Calculated properties

At the MEAM (force field) level, Ni6FeMn (P4/mmm) (+1.5% equibiaxial strain in (100)) shows a strain-induced change in total energy of 3.669 meV/atom and a mean in-plane normal stress in the tension-positive convention of 3.413 GPa.

According to PW91, layered LiNiO2 (R-3m) (+1.5% biaxial strain in the (0001) plane, other dimensions held) has a magnetic moment per atom of 0.25 μB per atom.

According to MACE-MPA-0 (machine-learned potential), CuMgO2 (R-3m) (remark: without LO-TO splitting) has a highest Γ-point phonon frequency of 482 cm-1.

According to MACE-MPA-0 (machine-learned potential), Ni3Pt5 (Cmm2) has an average volume per atom of 14.1 Å^3/atom.

According to GFN1-xTB (tight binding), GaIn2N3 (P3m1) (-3% equibiaxial strain in (0001)) has an average volume per atom of 15.1 Å^3/atom.

Measurements on PdCs2C2 (P-3m1) at ambient pressure find a highest zone-centre phonon of 1841 cm⁻¹ (powder, Raman). At the GGA-PBE level, PdCs2C2 (P-3m1) (at a pressure of 2 GPa) (remark: without LO-TO splitting) shows a highest Γ-point phonon frequency of 1845 cm-1.

At the r2SCAN+rVV10 level, In2SbP (P4mm) shows a mean carrier speed at the Fermi energy of 4.820 10⁵ m/s.

At the r²SCAN level, WSnO5 (Pm) shows a computed energy gap of 0.72 eV.

Experimentally, HoCoSi (Pnma) has a = 6.8, b = 4.13, c = 7.11 Å (polycrystal, 295 K, powder XRD, on the paper's own axes). According to GGA-PBE, HoCoSi (Pnma) has a lattice constant a of 6.861 Å, a b of 4.173 Å and a lattice constant c of 6.887 Å.

At the GGA-PBEsol level, NiIrRuSi6 (I4mm) (remark: doubtful: it includes the strain energy of another functional's geometry) shows an E_f of -0.44 eV atom⁻¹.

As measured, InS (Pnnm) has a formation enthalpy of -138.1 kJ/mol (298.15 K). According to PET-OMat-S (machine-learned potential), indium monosulfide (P63/mmc) (P63/mmc starting geometry) (remark: doubtful: it includes the strain energy of another functional's geometry) has an E_f of -0.53 eV atom⁻¹.

At the r²SCAN level, Ti2HfBaO7 (Imma) (at a pressure of 4 GPa) shows an average volume per atom of 12.1 Å^3/atom.

At the r²SCAN level, NbVWS8 (Cm) (remark: doubtful: it includes the strain energy of another functional's geometry) shows an E_f of -0.55 eV atom⁻¹.

According to GGA-PBEsol, AlCo2Ir (Immm) has a magnetic moment per atom of 0.84 μB per atom.

According to GGA-PBEsol, CoRuCu4 (P4/mmm) has a magnetic moment per atom of 0.49 μB per atom.

At the SevenNet-l3i5 (machine-learned potential) level, SiC (R-3m) (-0.8% uniaxial strain along [11-20]) shows a lowest zone-center optical phonon frequency (negative if imaginary) of 230.1 cm-1.